Calculated properties

We ran B3LYP on Pr$_{2}$Te$_{4}$O$_{11}$ (space group No. 15) (remark: 4f levels left out) and found that its calculated E$_{g}$ is 5.1 eV.
We ran LDA on B1 baria and found that its calculated E$_{g}$ is 1.7 eV. Experimentally, it has a band gap of 3.98 eV (NaCl structure, 2 K, direct, at X).
We ran r²SCANh on corundum-type dititanium trioxide and found that its calculated E$_{g}$ is 0.9 eV. As measured, Ti2O3 (R-3c) has a band gap of 0.2 eV (corundum, approximate, semiconducting phase below 390 K).
When γ-trigermanium tetranitride (space group No. 227) (with r2SCAN cell and atomic positions) is calculated with HSE06, the calculated E$_{g}$ is 3.4 eV.
When barium orthovanadate (Ba$_{3}$V$_{2}$O$_{8}$) (space group No. 166) (with r2SCAN cell and atomic positions) is calculated with r²SCANh, the calculated E$_{g}$ is 5.1 eV. Measurements on Ba3V2O8 (R-3m) find an optical gap of 4.0 eV (rhombohedral, fundamental absorption boundary, optical absorption).
We ran HSE06 on orthorhombic lithium selenogallate and found that its calculated E$_{g}$ is 3.2 eV. Experimentally, it has a band gap of 3.34 eV (single crystal, 298 K).
When lorandite (TlAsS$_{2}$) (geometry: r2SCAN-rVV10) is calculated with r²SCAN0, the calculated E$_{g}$ is 3.0 eV. In the lab, it shows a band gap of 1.8 eV (lorandite).
We ran HSE06 on SrMg3SiN4 (space group I41/a) and found that its calculated E$_{g}$ is 3.8 eV. In the lab, SrMg3SiN4 (I41/a) shows an optical gap of 3.9 eV (tetragonal, UCr4C4-type).
We ran PBE0 on caesium germanium iodide (CsGeI$_{3}$) (space group No. 160) and found that its calculated E$_{g}$ is 2.0 eV. Experimentally, CsGeI3 (R3m) has a band gap of 1.6 eV.
When CaAl2Si2O7(OH)2·H2O (space group Cmcm) is calculated with MS2, the calculated E$_{g}$ is 5.8 eV.
We ran PBE0 on rock-salt cobaltous oxide and found that its calculated E$_{g}$ is 4.3 eV.
We ran r²SCANh on Li$_{2}$In$_{2}$GeS$_{6}$ (space group No. 9) (with r2SCAN cell and atomic positions) and found that its calculated E$_{g}$ is 3.1 eV. In experiments on it, the optical gap is 3.45 eV (at an unstated temperature).
When pyrite-type silicon diphosphide (space group No. 205) is calculated with LDA, the calculated E$_{g}$ is 0.0 eV. In experiments on SiP2 (Pnma), the optical gap is 2.06 eV (5.5 K, A-exciton photoluminescence).
We ran optB88-vdW on OsAl$_{2}$ (space group No. 139) and found that its calculated E$_{g}$ is 0.3 eV.
When BaSm$_{2}$ZnO$_{5}$ (space group No. 62) is calculated with RPBE (remark: 4f levels left out), the calculated E$_{g}$ is 3.0 eV.
When CsBi$_{3}$Se$_{5}$ (space group No. 62) is calculated with HSE06+D3, the calculated E$_{g}$ is 1.5 eV.